Computed values

fluorite-type CoSi2 (#225) (-3% biaxial strain in the (001) plane) was studied in rSCAN, where its average DOS within approximately ±0.2 eV of the Fermi level equals 0.324 states/eV per atom and its avg. Fermi velocity v_F equals 7.693 10⁵ m/s. Hf1 S4 Zr1 (#2) was studied in rev-vdW-DF2 (remark: doubtful: it relaxed to a cell whose proportions differ from the given one's by over 8%), where its volume per atom equals 22.2 Å³/atom. S1 Se1 Sn1 (#9) (+1.6% uniaxial strain along [010]) was studied in PBE0, where its calculated minimum vertical band gap equals 3.252 eV. In4 N2 P1 Sb1 (#8) was studied in PET-OMat-S (machine-learned potential), where its min. optical phonon freq. at Γ (imag. as negative) equals 35.25 cm-1. Within PBE, antifluorite K2ReCl6 (Fm-3m) (remark: not the ground state) is found to have a volume per atom of 28.3 Å³/atom. In experiments on it, the volume is 26.64 Å³/atom (diffraction). Within PBEsol, F6 Li2 Mn1 (#136) is found to have a highest spin moment of any atom of 2.378 μB and a relative energy E_rel (reference: P-3m1 structure) of -30.67 meV per atom. Within EAM (force field), Fe1 Ni5 (#164) (at 6 GPa) is found to have a volume per atom of 10.5 Å³/atom. Within HSE06, a 2D form of Cd1 Cl4 Mg1 (+3.2% biaxial strain in its plane) is found to have a calculated band gap E_g of 5.48 eV. Within r²SCAN+rVV10, Ca2 P1 (#166) is found to have an average DOS within approximately ±0.2 eV of the Fermi level of 0.500 states/eV per atom and an avg. Fermi velocity v_F of 3.568 10⁵ m/s. Within PBE0, Al1 Ga1 In1 O6 Sc1 (#8) (+1.2% biaxial strain in the (001) plane) is found to have a calculated band gap E_g of 5.21 eV. Within PBE, L12 MnZn3 (Pm-3m) (no spin) is found to have a calculated band gap E_g of 0.00 eV. Within PBE+D3(BJ), Na1 Zn2 (#191) is found to have a min. optical phonon freq. at Γ (imag. as negative) of 68.52 cm-1. B2 ScRu (Pm-3m) (-3.6% uniaxial strain along [001]) was studied in PBE, where its min. optical phonon freq. at Γ (imag. as negative) equals 211.9 cm-1. Ge2 Mo1 Si4 W2 (#5) (-3.6% biaxial strain in the (001) plane, other dimensions held) was studied in LDA, where its calculated band gap E_g equals 0.00 eV. Within HSEsol, Ca2 O6 Sc1 Ta1 (#123) is found to have a calculated minimum vertical band gap of 3.416 eV. C6 Cs1 W2 (#227) was studied in PET-MAD-S 1.6 (machine-learned potential) (remark: without LO-TO splitting), where its highest optical phonon frequency at Γ equals 937 cm-1. BiScO3 (R3c) (at 3 GPa) was studied in PBE, where its cell parameter a equals 5.743 Å, its cell parameter along the c axis equals 14.38 Å, its density ρ equals 7.322 g/cc, its mean NN distance equals 2.118 Å and its average distance from the Sc site to its 6 nearest neighbors equals 2.128 Å. Ag1 Au1 Se1 (#63) was studied in SevenNet-0 (machine-learned potential), where its ΔE_f equals -0.01 eV/atom. Br1 Cl1 Cr2 Na6 O8 (#99) was studied in PET-OMat-S (machine-learned potential), where its second-order elastic constant C44 equals 13.35 GPa, its Voigt-Reuss-Hill Poisson ratio ν_VRH equals 0.264, its polycrystalline longitudinal elastic wave velocity v_l equals 4.543 km/s, its speed of sound (shear waves, polycrystal) equals 2.574 km/s and its θ_D from elastic constants equals 332.2 K. Within HSE06@PBE, a 2D form of Br6 Sn1 Zn1 is found to have a calculated band gap E_g of 3.22 eV. Cr1 O6 W1 (#123) was studied in PBEsol, where its volume per atom equals 12.8 Å³/atom. 1T-HfSe2 was studied in PET-OMAD-S+D3(BJ) (machine-learned potential), where its second-order elastic constant C44 equals 25.50 GPa and its Voigt-Reuss-Hill Poisson ratio ν_VRH equals 0.199. As1 In2 P1 (#115) was studied in PBE, where its density ρ equals 4.973 g/cc, its mean NN distance equals 2.615 Å, its cell parameter a equals 4.294 Å, its cell parameter along the c axis equals 6.076 Å and its average distance from the In site to its 4 nearest neighbors equals 2.630 Å. Within PBEsol, C1 O4 Si1 (#186) is found to have a ΔE_f of -1.69 eV/atom.